Simulation summary

Zr8Co2IrPt (space group P4212), 2 + 2 superlattice by PET-OMat-S (machine-learned potential) => formation energy from the elements -0.50 eV per atom
Br₂ILa (space group P2₁/m) by r2SCAN meta-GGA => formation energy from the elements -2.28 eV per atom
C15 TaV₂ by r2SCAN meta-GGA => atomic volume 14.9 Å³ per atom [expt.: volume = 15.29 Å³/atom (diffraction)]
CeCuSi (space group P6₃/mmc) by r2SCAN meta-GGA (remark: doubtful: it includes the strain energy of another functional's geometry) => formation energy from the elements -0.59 eV per atom
BaF₂PbSb₂Zn₂ (space group P4mm), superlattice period 1 + 1 by r2SCAN meta-GGA (remark: doubtful: the gap is so narrow that the bands may be inverted) => directionally averaged hole effective mass (harmonic mean) 0.442 m0
ordered Pd₂AgZn₀.₅Hg₀.₅ (space group Pmma), superlattice period 2 + 2 by HSE06 hybrid DFT => computed electronic band gap 0.00 eV
CrO₂ (space group R3m) by rev-vdW-DF2 => strong-absorption edge at α = 10 × 10⁴ cm⁻¹ 1.559 eV, reflectance at 589 nm 53.33 %, real part of the complex refractive index at 589 nm 5.324, absorption index k at 589 nm 2.373, real part of the complex refractive index at 193 nm 2.485, absorption index k at 193 nm 2.584
Ti4Fe2IrRh (space group P4/mmm), 1 + 1 superlattice by PBEsol+DMFT => largest paramagnetic-state d-shell local moment at long times 0.795 Bohr magnetons, largest instantaneous d-shell magnetic moment 1.843 Bohr magnetons, effective mass enhancement 1.695
NbSe₄V (space group R3m), superlattice period 1 + 1 by r²SCAN+D3(BJ) => average DOS within approximately ±0.4 eV of the Fermi level 0.422 states/eV per atom, spin polarization near E_F 16.51 %, maximum local spin moment 1.265 Bohr magnetons
ordered CsAuTe₀.₅Se₀.₅ (space group Amm2), superlattice period 1 + 1 by r2SCAN meta-GGA => directionally averaged hole effective mass (harmonic mean) 0.753 m0
NNbTaZr (space group P4mm), superlattice period 1 + 1 by r2SCAN meta-GGA => atomic volume 15.4 Å³ per atom
AlGaS₂Te (space group Imm2), superlattice period 1 + 1 by r2SCAN meta-GGA => formation energy from the elements -0.87 eV per atom
HoTiGe (space group P4/nmm) by DFT (PBEsol) => average DOS within approximately ±0.4 eV of the Fermi level 2.351 states/eV per atom, spin polarization near E_F -54.14 %, maximum local spin moment 3.630 Bohr magnetons [expt.: ordered moment = 10 μB (for Ho, 2 K, neutron powder diffraction)]
Cl₂Fe, two-dimensional (2D) nanosheet, parallel-stacked bilayer, Cl on top of Cl by r²SCAN+rVV10 => average DOS within approximately ±0.2 eV of the Fermi level 0.717 states/eV per atom, spin polarization near E_F -100 %, maximum local spin moment 3.610 Bohr magnetons, bilayer E_bind per unit area 0.140 J/m2
GaHf₂Ni₂Pd₂Zn (space group P-4m2), superlattice period 1 + 1 by MS2 => average DOS within approximately ±0.4 eV of the Fermi level 0.602 states/eV per atom
Co₃GaSc₂Zr₂ (space group P4/mmm), superlattice period 4 + 4 by PBEsol+DMFT => largest paramagnetic-state d-shell local moment at long times 0.555 Bohr magnetons, largest instantaneous d-shell magnetic moment 1.502 Bohr magnetons, effective mass enhancement 1.595